First-principles data

crystal	space group	theory	volume per atom [Å³/atom]	lab value
Na3Sr3Bi2P	P-62m, No. 189	r2SCAN+rVV10	30.5	-
Y2Ag2Ge3	Cmcm	r2SCAN meta-GGA	20.3	-
Ta4W	I4/m, No. 87	r2SCAN meta-GGA	17.6	-
Ag4Ga	I4/m, No. 87	r2SCAN meta-GGA	17.0	-
Na2InAsTe4	P2/m, No. 10	r2SCAN+rVV10	28.9	-
C5H5N3O4	P21/c, No. 14	r2SCAN+rVV10	9.0	volume = 9.96 Å³/atom (295 K, diffraction)
Zr6Fe2Pt	Immm, No. 71	r2SCAN meta-GGA	19.4	-
Y2Ag3SnTe6	C2/m, No. 12	r2SCAN+rVV10	28.6	-
TiSb	P213, No. 198	r2SCAN meta-GGA	19.6	TiSb (P63/mmc): volume = 22.91 Å³/atom (diffraction)
CaPd6Sn	P-6m2, No. 187	r2SCAN meta-GGA	16.5	-
Rb3PbSn2Cl9	P-3m1, No. 164	r2SCAN+rVV10	34.2	-
Ba8RhP3Cl4	R-3m, No. 166	r2SCAN+rVV10	34.2	-
Sn3PoS8	R-3m, No. 166	r2SCAN+rVV10	24.2	-
Fe4RhAl5	Pmmm, No. 47	r2SCAN meta-GGA	12.6	-
MgCdSe2	Pc, No. 7	r2SCAN+rVV10	26.0	-
MnPd2Pt	P4/mmm, No. 123	r2SCAN meta-GGA	14.9	-
Pt3In2Sn2	C2/m, No. 12	r2SCAN meta-GGA	20.8	-
La2IrAu3Ga4	P-4m2, No. 115	r2SCAN meta-GGA	20.3	-
NiPdPtIn	F-43m, No. 216	r2SCAN meta-GGA	15.2	-
Li2UPuBr8	P2/m, No. 10	r2SCAN+U	32.0	-
CoFeAlO4	P41, No. 76	r2SCAN+U	10.0	-
Co3S4	C2/m, No. 12	r2SCAN meta-GGA	13.6	Co3S4 (Fd-3m): volume = 14.91 Å³/atom (diffraction)
Cs2TlHg2F7	I4/mmm, No. 139	r2SCAN meta-GGA	20.6	-
Mn2Ni3P	R-3m	r2SCAN meta-GGA	11.8	-